Calculated properties

compound  space group  case  theory  remark  result  measured
Cd₄BeTe₅  I4̄  -  HSE06  -  theoretical band gap 1.92 eV  -
cubic perovskite CsCdBr3  Pm-3m  -  r2SCAN+rVV10  -  net magnetization 0.00 Bohr magnetons per atom  -
HfNb₂C₂  Immm  dilute S impurity  r²SCAN  -  ΔH_sol(S on C site) -1.01 eV; solution energy of S on the C site at saturation 2.23 eV; volume change per S atom substituting for C 8.8 Å3  -
PtGeS  Pca21  -  a search for surface states (r2SCAN)  -  theoretical energy depth to which empty surface states extend into the bandgap 0.14 eV; theoretical intrusion of filled surface bands into the bulk gap 0.23 eV; theoretical energy range of the band gap covered by surface states 0.37 eV  -
MgInAlTe₄  I4̄  -  r2SCAN+rVV10  -  theoretical band gap 1.74 eV  -
Cs₂Si₂Se₅  C2/c  -  HSE06  -  theoretical minimum vertical gap between the valence and conduction bands 3.54 eV; theoretical energy gap including spin-orbit interaction 3.51 eV  -
CdGaAsS  R3m  -  HSE06+D3  -  theoretical band gap 1.60 eV  -
Cu3ZrSe3  R-3  -  HSE06  -  theoretical minimum vertical gap between the valence and conduction bands 0.52 eV  -
SrCaGa4O8  Imm2  -  HSE06  -  theoretical minimum vertical gap between the valence and conduction bands 4.75 eV; theoretical energy gap including spin-orbit interaction 4.75 eV; calculated density 4.65 g/cc; energy above the lowest-energy combination of other phases 17 meV atom⁻¹  -
ScTiN2  R-3m  neutral N vacancy  r²SCAN  -  ΔM_tot per vacancy 0.00 μ_B  -
MnIn3Al8Sb12  P1  -  HSE06  -  theoretical band gap 0.00 eV  -
HfSbH  P6̄m2  -  r2SCAN, under hydrostatic pressure  -  bulk modulus B under hydrostatic conditions 117 GPa  -
TaWMo  Fmm2  -  r²SCAN  -  calculated density 15.55 g/cc; energy above the lowest-energy combination of other phases 83 meV atom⁻¹; cohesive energy (E_coh) 7.26 eV/atom; total density of states (TDOS) at EF 0.45 per eV per atom  -
Ni3Ti-type ZrPd₃  -  -  r²SCAN  -  volume per atom 16.0 A^3/atom  volume 15.74 Å³/atom (diffraction)
Ag3BiSe4  C2/m  -  r2SCAN+rVV10  -  E_form -0.19 eV/atom  -
TlYTe4  P4/nbm  (001) surface  r²SCAN  -  ionization potential (IP) 3.42 eV  -
Ti₂NbSi₂  P4/mbm  -  r2SCAN+rVV10  -  modulus of rigidity (G) 113 GPa; E-modulus 277 GPa  -
Ba2ThHf6O16  R-3  -  HSE06  -  theoretical band gap 5.81 eV  -
ordered Ga₀.₈₇₅Al₀.₁₂₅As  F4̄3m  v_Al× center, aluminum chemical potential at its upper limit  r²SCAN  -  E_form 4.16 eV  -
BeGeAsP  Cc  -  r2SCAN+rVV10  -  E_form -0.29 eV/atom  -
ordered Mg₀.₂₅Hg₀.₇₅Se  P4̄3m  -  r2SCAN+rVV10  -  calculated density 6.93 g/cc; energy above the lowest-energy combination of other phases 37 meV atom⁻¹; cohesive energy (E_coh) 2.38 eV/atom  -
Ag2(ClO4)(SCN)  C2/c  interstitial Mg  r2SCAN, against HSE06's band edges  -  donor ionization energy ΔED from the conduction band edge 2.33 eV; distance of the deepest charge transition level from the closer band edge 1.72 eV  -
ZnGa₂TiN₄  I4̄2m  -  r2SCAN+rVV10  -  E_form -0.87 eV/atom  -
Hf₂Ti₃Ge₄  P2₁/c  (100) surface plane  r²SCAN  on (100), O next to Hf and Ti, H to Ge and Ti  dissociation barrier of adsorbed H₂O (r2SCAN) 0.20 eV; ETS(H₂O dissociation, r²SCAN) -0.995 eV  -